Formula  Space group  System  Functional  V/N [Å^3/atom]  expt.
AsF6B  #4  -  r2SCAN+rVV10  14.4  -
Zn2SnO6C  #11  -  r2SCAN+rVV10  11.1  -
Mn3CuLa4P3O4Te  #129  -  r²SCAN  18.9  -
Al2AgFe  #225  -  r²SCAN  14.2  -
SmPt3Al9  R32  -  PBEsol  17.5  -
Ba3Sb2P4  #11  -  r²SCAN  33.9  -
rock-salt RbCl  #225  NSP calculation  r²SCAN  36.2  RbCl (Fm-3m): volume 35.63 Å³/atom (diffraction)
MoCrF7  #2  -  r2SCAN+U+rVV10  12.4  -
Ba2Mn3CuSb3Te  P4/nmm  -  r²SCAN  27.6  -
Mn2PtN  I-4m2  -  r²SCAN  12.6  -
CrAlCoBSe6  #143  -  r2SCAN+rVV10  20.3  -
Ru2Pd3Sb5  I4/mmm  -  r2SCAN+rVV10  19.3  -